{"compound": "Ba3Sc2Cu2O5S2", "space_group": "I4/mmm", "system": "ε_[001] = -0.75%, uniaxial", "method": "r2SCAN", "wavenumber of the lowest-lying optical phonon at the Brillouin zone centre (negative if imaginary) [1/cm]": 43.62, "mean electronic dielectric constant ε_∞": 5.358, "isotropically averaged refractive index n(λ → ∞)": 2.315, "Δn (n_e − n_o)": -0.111}
{"compound": "NaBeSb (sodium beryllium antimonide)", "space_group": "P6_3/mmc", "method": "PBEsol on HSE06 bands+SOC", "directionally averaged electron mobility at 300 K [cm²/(V s)]": 68.02, "300 K electron mobility parallel to the basal plane [cm²/(V s)]": 61.83, "c-axis electron mobility at 300 K [cm²/(V s)]": 80.39, "μ_p at 300 K (isotropic average) [cm²/(V s)]": 152.6, "μ_h in the basal plane at 300 K [cm²/(V s)]": 219.1, "μ_h along c at 300 K [cm²/(V s)]": 19.52}
{"compound": "Al4NPAs2", "space_group": "P-42m", "method": "HSE12s", "calculated smallest direct gap [eV]": 0.641, "arithmetic mean of the Voigt and Reuss shear moduli [GPa]": 59.03, "VRH-averaged elastic modulus E [GPa]": 148.5, "C11 [GPa]": 158.7, "C12 [GPa]": 74.41, "C13 [GPa]": 74.73}
{"compound": "CaPb2Br5Cl", "space_group": "Cm", "method": "r2SCAN50", "remark": "doubtful: it includes the strain energy of another functional's geometry", "mixing energy relative to CaPb2Br6 and CaPb2Cl6 in the C2/m structure [meV per atom]": -2.192}
{"compound": "intermetallic LaAgIn3", "space_group": "I4mm", "method": "MACE-MPA-0 (machine-learned potential)", "mean atomic volume [A^3/atom]": 26.1}
{"compound": "SnSi5 (tin silicide)", "space_group": "I-4m2", "system": "at the lattice parameters of GeSi5", "method": "GW (G₀W₀@HSE06)", "calculated smallest direct gap [eV]": 0.798}
{"compound": "AlCo3Ge2 (aluminum cobalt germanide)", "space_group": "P6/mmm", "system": "at the lattice parameters of SnCo3Ge2", "method": "LDA", "average DOS within approximately ±0.2 eV of the Fermi level [states/eV per atom]": 0.724, "maximum local spin moment [μB]": 0.000, "spin polarisation of the electronic states near the Fermi level [%]": -14.19}
{"compound": "ReSeTe", "space_group": "P3m1", "system": "on the lattice of CrSeTe", "method": "r2SCAN+rVV10", "average DOS within approximately ±0.2 eV of the Fermi level [states/eV per atom]": 0.622, "⟨v_F⟩ [10⁵ m/s]": 3.924, "spin polarisation of the electronic states near the Fermi level [%]": 31.18, "maximum local spin moment [μB]": 1.242}
{"compound": "ordered Mg0.25Cd0.75Te0.5S0.5", "space_group": "Fmm2", "method": "WC", "calculated electronic band gap [eV]": 0.74}
{"compound": "ordered Sr0.5Ca0.5O", "space_group": "P4/mmm", "method": "PET-OMAD-S (machine-learned potential)", "mean atomic volume [A^3/atom]": 15.3}
{"compound": "ordered Hf0.5Zr1.5Pd", "space_group": "P4mm", "method": "r2SCAN+D3(BJ)-ATM", "ΔE_f [eV per atom]": -0.51}
{"compound": "intermetallic ZrVAg", "space_group": "P4/nmm", "method": "PBEsol", "(ρλ)_ab [10⁻¹⁶ Ω m²]": 9.864, "(ρλ)_c [10⁻¹⁶ Ω m²]": 18.50, "ν_H": 0.376, "v_L (polycrystal) [km/s]": 4.636, "speed of sound (shear waves, polycrystal) [km/s]": 2.069, "elastic-constant Debye temperature T_D [K]": 269.1}
{"compound": "Hf2SnSSe5", "space_group": "P3m1", "system": "ε_[11-20] = +1.6%, uniaxial", "method": "vdW-DF2", "E_strained − E_unstrained [meV per atom]": 1.947, "uniaxial stress (+ tensile, − compressive) [GPa]": 1.399}
{"compound": "Hf2WC3 (hafnium tungsten carbide)", "space_group": "P-3m1", "method": "WC", "remark": "doubtful: it includes the strain energy of another functional's geometry", "ΔE_f [eV per atom]": -0.75}
{"compound": "LiRuBr4", "space_group": "I-4", "method": "PBEsol+SOC", "remark": "doubtful", "hole eff. mass (directional harmonic avg.) [m_e]": 2.725}
{"compound": "ordered Li0.5Na0.5GaS2", "space_group": "I-4", "method": "optB86b-vdW", "calculated electronic band gap [eV]": 2.81}
{"compound": "intermetallic MoCuNi2", "space_group": "I-4m2", "method": "r2SCAN+rVV10", "mean atomic volume [A^3/atom]": 11.8}
{"compound": "intermetallic Mo7Ir", "space_group": "I4/mmm", "method": "r2SCAN", "remark": "without LO-TO splitting", "top zone-centre optical mode [1/cm]": 255}
{"compound": "LuYTa2O8 (lutetium yttrium tantalum oxide)", "space_group": "P2", "method": "PBEsol", "wavenumber of the lowest-lying optical phonon at the Brillouin zone centre (negative if imaginary) [1/cm]": 106.7, "mean electronic dielectric constant ε_∞": 4.750, "isotropically averaged refractive index n(λ → ∞)": 2.179}
{"compound": "Ba2TcH7 (barium technetium hydride)", "space_group": "Cm", "system": "under +2.25% shear between [001] and [010]", "method": "PBEsol", "wavenumber of the lowest-lying optical phonon at the Brillouin zone centre (negative if imaginary) [1/cm]": 59.36}
{"compound": "Nb2O5 (niobium oxide)", "space_group": "C2/m", "method": "HISS", "calculated smallest direct gap [eV]": 4.907, "measured": "Nb2O5 (orthorhombic T-phase, Pbam): band gap = 3.42 eV (powder, UV-vis spectroscopy)"}
{"compound": "intermetallic RuRhPtAl3", "space_group": "Amm2", "system": "+3% isotropic strain within the (001) plane", "method": "PET-OMAD-S (machine-learned potential)", "mean atomic volume [A^3/atom]": 13.9}
{"compound": "LiCuGa2Se4", "space_group": "I-4", "method": "rMS-RPBEl", "remark": "doubtful: it includes the strain energy of another functional's geometry", "ΔE_f [eV per atom]": -0.63}
{"compound": "intermetallic YNi3Au2", "space_group": "P6/mmm", "method": "HSE06", "wavenumber of the lowest-lying optical phonon at the Brillouin zone centre (negative if imaginary) [1/cm]": -48.21}